r2SCAN+rVV10 run on rhombohedral La2PCl2 (R-3m, rhombohedral) finished: exfoliation energy = 12.8 meV/Å²
VASP (PBE, rigid bands) run on Br|Ge1Si2|Cl with 10×10¹² electrons per cm² finished: Stark shift of the gap = 94 meV, gate voltage = 0.379 V, capacitance-equivalent thickness = 1.47 nm
NEVPT2 run on brownmillerite Sr2ScGaO5 finished: energy of Cr³⁺'s ⁴T2 band = 1.90 eV, energy of Cr³⁺'s ⁴T1(F) band = 2.99 eV
PBE run on hexagonal BaNiAs (P63/mmc, hexagonal) finished: density = 6.18 g/cm³, cohesive energy = 3.93 eV/atom, states at Fermi level = 0.96 per eV per atom
r2SCAN run on monoclinic KNaO (Cm, monoclinic) finished: magnetic moment = 0.0 μB/atom
r2SCAN+rVV10 run on orthorhombic ThOI2 (Cmcm, orthorhombic) finished: density = 6.21 g/cm³, cohesive energy = 5.50 eV/atom
r2SCAN+rVV10 run on rhombohedral KAcTe2 (R-3m, rhombohedral) finished: density = 5.30 g/cm³, energy above competing phases = -109 meV/atom, cohesive energy = 4.19 eV/atom
r2SCAN+rVV10 run on NbOCl3 (P-421m), (110) surface finished: ionization potential = 8.3 eV
r2SCAN run on orthorhombic LaNiIn4 (Cmcm, orthorhombic), (110) surface, spin-restricted finished: work function = 3.6 eV
B3LYP-D3(BJ) run on SiH2Cl(SMe), 300 °C finished: saddle energy on oxide = 0.57 eV, reaction energy on oxide = -0.37 eV
PBE run on orthorhombic NbPSe (Immm, orthorhombic) finished: volume = 18 Å³/atom [measured: volume 17.15 Å³/atom (diffraction)]
r2SCAN run on tetragonal RhAuZn2 (P4/mmm, tetragonal) finished: volume = 14 Å³/atom
VASP (PBEsol) run on GaAs, doped with 10^19.18 cm⁻³ Zn, grown at 550 °C with anion share 0.5 and 10^−1 bar of hydrogen, annealed at 450 °C (remark: an upper limit) finished: log10 of the compensating charge per cm³ = 12
r2SCAN run on cubic Laves phase GdNi2, interstitial hydrogen (H_i) finished: binding energy of one added H atom = 0.15 eV, volume that one added H atom takes up = 4.7 Å³, change of the cell's net moment with one H atom added = 0.32 μB
DD-r2SCANH with spin-orbit coupling run on BaBr2·H2O (P21/m) finished: excess of the least direct gap over the band gap by DD-r2SCANH = 0.00 eV
learned potential, on a structure that it relaxed and DFT didn't run on cubic RhPdAl2 (Fm-3m, cubic), (110) surface finished: adsorption energy of C by a learned potential, on a structure that it relaxed and DFT didn't = 3.19 eV, adsorption energy of CH3 by a learned potential, on a structure that it relaxed and DFT didn't = 0.89 eV, adsorption energy of C less that of CH3 by a learned potential, on a structure that it relaxed and DFT didn't = 2.30 eV